DFT results

| crystal | symmetry | system | functional | volume [Å3/atom] | experiment |
|---|---|---|---|---|---|
| MnMo | Pm3̄m, No. 221 | - | optB86b-vdW | 13 | - |
| InS | I4/mcm, No. 140 | - | DFT (PBEsol) | 24 | InS (Pnnm): volume = 23.29 Å³/atom (diffraction) |
| VTaC₂ | R3̄m, No. 166 | ε_[0001] = +2.25%, uniaxial | PET-OMat-S (machine-learned potential) | 10 | - |
| GaP | - | - | SCAN | 20 | volume = 20.24 Å³/atom (diffraction) |
| Ni₃Au₃Sn₂ | P6̄m2, No. 187 | - | DFT (PBEsol) | 16 | - |
| ScGa2Al3N6 | Cm | - | r2SCAN meta-GGA | 11 | - |
| MnNi₃O₄ | P2/m, No. 10 | - | rigid-ion Morse (force field) | 10 | - |
| La₃AgGeS₇ | P6₃, No. 173 | - | SevenNet-0+D3(BJ) (machine-learned potential) | 22 | - |
| β-Ge3N4 | P63/m | +1.5% uniaxial strain along [1-100] | PET-MAD-S 1.6+D3(BJ) (machine-learned potential) | 12 | - |
| Sr2ZrSnO6 | Fm-3m | - | DFT (PBEsol) | 14 | - |
| A15 Cr₃Pt | Pm3̄n, No. 223 | P42/mmc starting geometry | revTPSS | 12 | volume = 13.08 Å³/atom (diffraction) |
| B2 NiMn | - | ε_[111] = -3%, uniaxial | MACE-MPA-0 (machine-learned potential) | 12 | unstrained NiMn (Pm-3m): volume = 13.23 Å³/atom (diffraction) |
| EuSrSeTe | R3m | -4.5% uniaxial strain along [0001] | MACE-MPA-0 (machine-learned potential) | 33 | - |
| CsF | F4̄3m, No. 216 | - | DFT-LDA | 32 | CsF (Fm-3m): volume = 27.11 Å³/atom (diffraction) |
| AuIn₂Sb₂ | P1̄, No. 2 | - | DFT (PBEsol) | 25 | - |
| ordered Cd₀.₂Hg₀.₂Zn₀.₆S | R3m, No. 160 | -0.75% isotropic strain within the (112̄0) plane | Stillinger-Weber (force field) | 22 | - |
| fcc Co | - | at 5 GPa | r2SCAN meta-GGA | 11 | Co (Fm-3m) at ambient pressure: volume = 11.13 Å³/atom (diffraction) |
| Cd2SeTe | P3m1 | - | DFT-LDA | 30 | - |
| cubic BP | - | ε_[111] = -0.5%, uniaxial | PET-OMat-S (machine-learned potential) | 12 | unstrained BP (F-43m): volume = 11.68 Å³/atom (diffraction) |
| ordered Cd₀.₄Zn₀.₆S₀.₈Se₀.₂ | R3m, No. 160 | at 0.5 GPa | WC | 22 | - |
| Fe4CoNi3 | I4/mmm | - | SevenNet-0 (machine-learned potential) | 11 | - |
| YLiOTe | P3m1, No. 156 | - | MACE-MPA-0 (machine-learned potential) | 21 | - |
| PbSi9 | C2 | - | DFT (PBEsol) | 17 | - |
| SnZnTe₂ | Cm, No. 8 | - | MACE-MPA-0 (machine-learned potential) | 29 | - |